Simulation summary

Calculations on a 2D form of MnPTe3 (in-plane strain: +1.5%, biaxial) with GGA-PBEsol yield a net magnetic moment of 0.32 μB/atom.
With PW91, we obtain for columbium carbide in #194 (in the unit cell of NbN) a computed band gap of 0.00 eV. In the lab, unstrained NbC (Fm-3m) shows a band gap of 0 eV (a metal, no gap).
With GW (G₀W₀@PBE), we obtain for ordered W0.5Mo0.5S2 in #187 (+1.5% (0001) biaxial strain) a computed band gap of 1.16 eV. Measurements on unstrained W0.5Mo0.5S2 (alloy, P63/mmc) find a band gap of 1.4 eV (photoluminescence at ambient conditions).
Calculations on bismuth antimonide in #11 (uniaxial strain ∥ [001]: -3%) with PBE+D3 yield a uniaxial stress, positive in tension of -2.843 GPa.
Calculations on buetschliite (K2CaC2O6) (+4.5% strain along the [1-100] axis, no transverse cell relaxation) with GGA-PBEsol yield a mean electron effective mass of 0.69 m_e.
With GGA-PBE, we obtain for ordered Sr0.5Ca0.5RuO3 in #121 a density of states within about 0.2 eV of the Fermi level of 0.460 states/eV per atom, a spin polarisation near the Fermi level of -45.72 % and a largest spin moment on one atom of 1.041 μB.
Calculations on ZrNbN2 in #123 (+2.4% (001) biaxial strain) with PW91 yield a density of states within about 0.2 eV of the Fermi level of 0.483 states/eV per atom and a mean in-plane stress, positive in tension of 13.07 GPa.
With PET-OMAD-S (machine-learned potential), we obtain for Pt3Zn7 in #229 a volume of 16.6 Å³/atom.
With PET-OMat-S (machine-learned potential), we obtain for Hf2W2C3 in #166 (uniaxial strain ∥ [0001]: +0.5%) an energy relative to the unstrained cell of 0.266 meV/atom and a uniaxial stress, positive in tension of 1.402 GPa.
Calculations on Fe4Co3Ni in #65 (+1.5% strain along the [010] axis, no transverse cell relaxation) with r2SCAN meta-GGA yield a density of states within about 0.2 eV of the Fermi level of 0.768 states/eV per atom, a spin polarisation near the Fermi level of -65.38 % and a largest spin moment on one atom of 3.080 μB.
Calculations on ZrGeSiO6 in #3 with HSE06 hybrid DFT yield a computed smallest direct gap of 6.223 eV.
Calculations on rock-salt thulium mononitride with SCAN yield a volume of 13.8 Å³/atom. Measurements on it find a volume of 13.90 Å³/atom (diffraction).